Li2MgCrRe2B6P12 in Cm, no. 8; r²SCAN, from the elastic constants; longitudinal elastic wave velocity of the polycrystalline aggregate 7.22 km s⁻¹; transverse elastic wave velocity vt of the polycrystalline material 4.36 km s⁻¹; Debye temperature θD calculated from elastic constants 599 K
B2O3 in P212121, no. 19; HSE06+D3; computed direct gap Eg^dir 6.94 eV; crystal density 2.26 g/cc; energy relative to competing phases 87 meV atom⁻¹; vs experiment: B2O3 (amorphous): density 1.844 g/cm³ (291 to 298 K)
LaIrSi3 in I4mm, (100) surface; r2SCAN; E_vac − EF 4.02 eV
LuBi3O6 in P2/c, no. 13, wavelength: 193; HSE06 with independent particles, at long wavelengths; zero-frequency refractive index n(0) from HSE06 bands in the IPA 2.16; static birefringence Δn (HSE06, IPA) 0.086
Li2La2Se3 in R-3m, no. 166, spin-orbit: if heavy; r2SCAN; r2SCAN resistivity of a square wire of width 8 nm at 300 K, including any spin-orbit correction 58.3 μΩ·cm
GeV2O6 in P-1, no. 2; r²SCAN+U (remark: the magnetic order is undecided); magnetic moment per atom 0.22 μB/atom
NaMoO2 in P-1, no. 2; HSE06; magnetic moment per atom 0.00 μB/atom
Cu2MgHfO4 in Pnnm, no. 58; r²SCAN+U; magnetic moment per atom 0.00 μB/atom
(BF3)(SOClF)(CF4)2 in P1, no. 1; r²SCAN+D4; average volume per atom 15.1 Å3/atom
(NH4)4NbW3O12 in I-4m2, no. 119; r2SCAN; transparency bandwidth above the lowest plasmon energy 1.58 eV; width of the photon-energy interval showing hyperbolic behaviour 0.00 eV; CIELAB chroma 71; lightness index L* 43; a* 66; color coordinate b* 26
AlBO3 in Cmcm, no. 63; r2SCAN; average volume per atom 8.3 Å3/atom; vs experiment: AlBO3 (R-3c): volume 7.91 Å³/atom (diffraction)
NiO2 in Fd-3m, no. 227; r²SCANh; computed band-gap energy 2.58 eV
BeGeN2 in Pna21; r²SCAN+rVV10; r2SCAN phonon thermal conductivity in the a direction at 300 K from Boltzmann transport theory 69.07 W/m-K; BTE-calculated b-direction phonon thermal conductivity κph at 300 K in r2SCAN 73.23 W/m-K; κL along c at 300 K (r2SCAN-BTE) 72.61 W/m-K; r2SCAN BTE mean free path Λ50 at 50% thermal conductivity accumulation at 300 K 333.5 nm; κL (avg., isotopically pure, 300 K, r2SCAN-BTE) 84.65 W/m-K; fractional four-phonon contribution to the inverse lifetime of heat-carrying phonons at 300 K from Boltzmann transport theory at the r2SCAN level 1.0 %
Ca2MgBi2 in Pm, no. 6, temperature: 300; Boltzmann equation in r²SCAN+rVV10; mean relative phonon linewidth at 300 K (dispersion-corrected r2SCAN) 2.8 %; off-diagonal share of the phonon thermal conductivity at 300 K (r2SCAN including dispersion interactions) 24 %
Cs2Tl2PdSn2Te9 in Fmmm, no. 69; r²SCAN+rVV10; crystal density 6.38 g/cc; energy relative to competing phases 25 meV atom⁻¹; cohesive energy of the solid 3.01 eV per atom
MnAlGe (11-1) in Imm2, no. 44; r2SCAN; E_vac − EF 4.24 eV